CrFe2B3 (#38) by MACE-MPA-0 (machine-learned potential) (remark: without LO-TO splitting) -> top optical phonon 774 cm⁻¹
Cu2CdTiS4 (#121), -2.25% biaxial strain parallel to (110) by r2SCAN meta-GGA (remark: without LO-TO splitting) -> top optical phonon 422 cm⁻¹
RuNiGe2 (P4/mmm), +1.5% biaxial strain in the (001) plane by DFT (PBE) (remark: without LO-TO splitting) -> top optical phonon 245 cm⁻¹
BaAl2HfO6 (P4/mmm), at 20 GPa by PET-MAD-S 1.6 (machine-learned potential) (remark: without LO-TO splitting) -> top optical phonon 959 cm⁻¹
YTlO3 (#155) by DFT-LDA (remark: without LO-TO splitting) -> top optical phonon 561 cm⁻¹
Pb3Zr2TiO9 (#38) by SevenNet-l3i5+D3(BJ) (machine-learned potential) (remark: without LO-TO splitting) -> top optical phonon 758 cm⁻¹
rutile GeO2 (P42/mnm) by DFT (PBEsol) (remark: without LO-TO splitting) -> top optical phonon 817 cm⁻¹ [lab value: highest zone-centre phonon = 870 cm⁻¹ (rutile, B2g Raman)]
YGa4AlN6 (Cm) by SevenNet-l3i5 (machine-learned potential) (remark: without LO-TO splitting) -> top optical phonon 666 cm⁻¹
Cr2VWMn4 (#166) by PET-OMat-S (machine-learned potential) (remark: without LO-TO splitting) -> top optical phonon 261 cm⁻¹
SnSi3 (#156), +3.6% [1-100] uniaxial strain by DFT-LDA (remark: without LO-TO splitting) -> top optical phonon 463 cm⁻¹
HfSi7C8 (#6) by r2SCAN meta-GGA (remark: without LO-TO splitting) -> top optical phonon 901 cm⁻¹
chalcopyrite MgSiN2 (I-42d), -3.6% biaxial strain in the (001) plane by CHGNet 0.3.0 (machine-learned potential) (remark: without LO-TO splitting) -> top optical phonon 770 cm⁻¹ [lab value: unstrained MgSiN2 (wurtzite-derived orthorhombic, Pna21): highest zone-centre phonon = 1026 cm⁻¹ (powder, Raman)]
CdZnS2 (#160), -1.5% biaxial strain parallel to (10-10) by PET-OMat-S (machine-learned potential) (remark: without LO-TO splitting) -> top optical phonon 319 cm⁻¹
PbSrSn2O6 (Fm-3m) by PW91 (remark: without LO-TO splitting) -> top optical phonon 787 cm⁻¹
LiCuH2 (#194) by MACE-MPA-0 (machine-learned potential) (remark: without LO-TO splitting) -> top optical phonon 1116 cm⁻¹
YSi2VO8 (#119) by SevenNet-l3i5 (machine-learned potential) (remark: without LO-TO splitting) -> top optical phonon 1023 cm⁻¹
ScInGa2O6 (#146) by DFT (PBE) (remark: without LO-TO splitting) -> top optical phonon 626 cm⁻¹
4H-Ge (P63/mmc), +2% biaxial strain in the (0001) plane by GFN1-xTB (tight binding) (remark: without LO-TO splitting) -> top optical phonon 218 cm⁻¹ [lab value: unstrained Ge (diamond, Fd-3m): highest zone-centre phonon = 300.7 cm⁻¹ (single crystal, 298 K, Raman scattering)]
ZrPCl (#156) by DFT-LDA (remark: without LO-TO splitting) -> top optical phonon 366 cm⁻¹
Au3Ag2In2Sb3 (C2/m) by PET-OMat-S (machine-learned potential) (remark: without LO-TO splitting) -> top optical phonon 155 cm⁻¹
AuIn (#123) by r2SCAN meta-GGA (remark: without LO-TO splitting) -> top optical phonon 86 cm⁻¹
HfNbC2 (#123) by RPBE (remark: without LO-TO splitting) -> top optical phonon 603 cm⁻¹
NaMgAs (P4/nmm), -1.2% biaxial strain in the (001) plane by DFT (PBE) (remark: without LO-TO splitting) -> top optical phonon 310 cm⁻¹
TaNbP2 (#7), +2% biaxial strain parallel to (001) by DFT (PBEsol) (remark: without LO-TO splitting) -> top optical phonon 394 cm⁻¹